{"formula": "AlInCO", "sg": "R3m, No. 160", "case": "P = 20 GPa", "xc": "r2SCAN meta-GGA", "density of states within about 0.2 eV of the Fermi level [states/eV per atom]": 0.167}
{"formula": "cadmium metastannate (CdSnO3)", "sg": "R32, No. 155", "case": "ε_[1-100] = +0.75%, uniaxial", "xc": "DFT (PBEsol)", "lattice constant a [Å]": 5.607, "lattice constant c [Å]": 14.39, "density [g/cm³]": 7.139, "mean distance to the nearest neighbour [Å]": 2.114, "shortest distance from O to its first shell of neighbours [Å]": 2.068, "longest distance from O to its first shell of neighbours [Å]": 2.202, "lab value": "unstrained CdSnO3 (perovskite type, Pnma): density = 7.615 g/cm³ (X-ray cell volume)"}
{"formula": "La2FeCu6Cd3", "sg": "P2/m, No. 10", "xc": "DFT (PBE)", "volume [Å³/atom]": 18.7}
{"formula": "SnSi7C8", "sg": "Cm", "case": "-1.5% uniaxial strain along [001]", "xc": "GFN1-xTB (tight binding)", "hole mass (harmonic mean over directions) [m_e]": 1.203}
{"formula": "InGaO3", "sg": "R32, No. 155", "xc": "DFT (PBE)", "remark": "doubtful", "hole mass (harmonic mean over directions) [m_e]": 2.518}
{"formula": "Zr3TiN4", "sg": "P4/mmm", "xc": "DFT-LDA", "density of states within about 0.4 eV of the Fermi level [states/eV per atom]": 0.383}
{"formula": "ScPb2SbO6", "sg": "P4/mmm, No. 123", "case": "P = 4 GPa", "xc": "DFT (PBE)", "lattice constant a [Å]": 5.733, "lattice constant c [Å]": 4.083, "density [g/cm³]": 8.378, "mean distance to the nearest neighbour [Å]": 2.164}
{"formula": "2H-tungsten diselenide", "sg": "P6_3/mmc, No. 194", "case": "ε_biax = -1.6% in the (0001) plane", "xc": "PBE+D3(BJ)", "strain normal to the (0001) plane [%]": 0.640}
{"formula": "Ba2YInSe5", "sg": "Cmc2_1, No. 36", "case": "ε_biax = +0.5% in the (001) plane", "xc": "r2SCAN meta-GGA", "mean electron effective mass [m_e]": 0.25}
{"formula": "Ga2PN", "sg": "Ima2, No. 46", "case": "atomic ordering with C2 symmetry", "xc": "DFT (PBEsol)", "density [g/cm³]": 4.944, "mean distance to the nearest neighbour [Å]": 2.072, "lattice constant a [Å]": 7.010, "lattice constant b [Å]": 7.066, "lattice constant c [Å]": 10.01}
{"formula": "yttrium niobate (YNbO4)", "sg": "I-4m2, No. 119", "case": "ε_[110] = +1%, uniaxial", "xc": "MACE-MPA-0 (machine-learned potential)", "energy relative to the unstrained cell [meV/atom]": 0.427, "uniaxial stress, positive in tension [GPa]": 0.907}
{"formula": "YGa3N4", "sg": "Cmmm, No. 65", "case": "lattice fixed to that of YSc3N4", "xc": "DFT (PBE)", "lowest optical phonon at the zone centre (negative if imaginary) [cm⁻¹]": -259.8}
{"formula": "Al2NP", "sg": "P-6m2, No. 187", "xc": "rVV10", "mean electron effective mass [m_e]": 0.16}
{"formula": "Hf4ZrC4O", "sg": "R3m, No. 160", "case": "ε_[1-100] = +0.8%, uniaxial", "xc": "MACE-MPA-0 (machine-learned potential)", "volume [Å³/atom]": 12.6}
{"formula": "Cr2OSBr2", "sg": "Pmm2, No. 25", "xc": "DFT-LDA", "net magnetic moment [μB/atom]": 1.00}
{"formula": "HgZnSSe", "sg": "P3m1, No. 156", "xc": "Stillinger-Weber (force field)", "lowest optical phonon at the zone centre (negative if imaginary) [cm⁻¹]": 74.97}
{"formula": "SnSiO4", "sg": "Cc, No. 9", "case": "+2.4% [010] uniaxial strain, lateral dimensions fixed", "xc": "r2SCAN meta-GGA", "mean distance to the nearest neighbour [Å]": 1.671, "shortest distance from Si to its first shell of neighbours [Å]": 1.608, "longest distance from Si to its first shell of neighbours [Å]": 1.641}
{"formula": "Ga3NAs2", "sg": "P3m1", "case": "-1% uniaxial strain along [0001]", "xc": "MACE-MPA-0 (machine-learned potential)", "volume [Å³/atom]": 19.5}
{"formula": "SiSn", "sg": "P6_3mc, No. 186", "xc": "GFN1-xTB (tight binding)", "transverse speed of sound in a polycrystal [km/s]": 2.239, "elastic Debye temperature [K]": 248.1}
{"formula": "Cd2STe", "sg": "P3m1, No. 156", "case": "+3% (0001) biaxial strain, out-of-plane dimension fixed", "xc": "PET-OMat-S (machine-learned potential)", "remark": "without LO-TO splitting", "highest zone-center phonon frequency [cm-1]": 227}
{"formula": "Ga5AlAs5Sb", "sg": "P3m1, No. 156", "xc": "PET-OMat-S (machine-learned potential)", "volume [Å³/atom]": 24.8}
{"formula": "Ge5Si3", "sg": "P3m1", "case": "-2.4% uniaxial strain along [11-20], other dimensions held", "xc": "PBEsol0", "calculated smallest direct gap [eV]": 1.635}
{"formula": "Mo2Se3Te", "sg": "Pmm2, No. 25", "case": "ε_biax = -2.25% in the (010) plane", "xc": "HSE06@PBE", "calculated smallest direct gap [eV]": 1.171, "lab value": "Mo2Se3Te (alloy, P63/mmc): optical gap = 1.42 eV (1 layer, photoluminescence peak)"}
{"formula": "HfNbNO3", "sg": "P2_1, No. 4", "xc": "SCAN", "calculated smallest direct gap [eV]": 2.942}
{"formula": "Ge2STe", "sg": "Cm, No. 8", "case": "ε_biax = -2.25% in the (100) plane", "xc": "PW91", "volume [Å³/atom]": 24.2}
{"formula": "rock-salt strontium selenide", "xc": "DFT (PBEsol)", "mean electron effective mass [m_e]": 0.37}
{"formula": "lanthanum yttrium oxide (LaYO3)", "sg": "P3m1, No. 156", "case": "ε_[1-100] = -2.25%, uniaxial", "xc": "PBE0", "remark": "doubtful: the k-points may have missed a band edge, or a crossing of bands", "calculated band gap [eV]": 6.32}
{"formula": "orthorhombic magnesium germanium nitride", "sg": "Pna2_1, No. 33", "xc": "vdW-DF-cx", "mean electron effective mass [m_e]": 0.23}
{"formula": "InGaAl4Sb6", "sg": "P3m1, No. 156", "case": "ε_biax = -0.8% in the (0001) plane", "xc": "PET-OMat-S (machine-learned potential)", "volume [Å³/atom]": 30.8}
{"formula": "Ti2Mo2CN3", "sg": "P3m1, No. 156", "case": "ε_[0001] = -0.5%, uniaxial", "xc": "DFT (PBE)", "lattice constant a [Å]": 2.893, "lattice constant c [Å]": 11.12, "density [g/cm³]": 7.044, "mean distance to the nearest neighbour [Å]": 2.157, "shortest distance from N to its first shell of neighbours [Å]": 2.140, "longest distance from N to its first shell of neighbours [Å]": 2.211}
{"formula": "SrCaNCl", "sg": "R3m, No. 160", "xc": "DFT (PBE)", "remark": "doubtful", "hole mass (harmonic mean over directions) [m_e]": 2.691}
{"formula": "ThGeSe", "sg": "I4/mmm", "case": "-1.2% uniaxial strain along [100]", "xc": "r2SCAN meta-GGA", "calculated band gap [eV]": 0.00}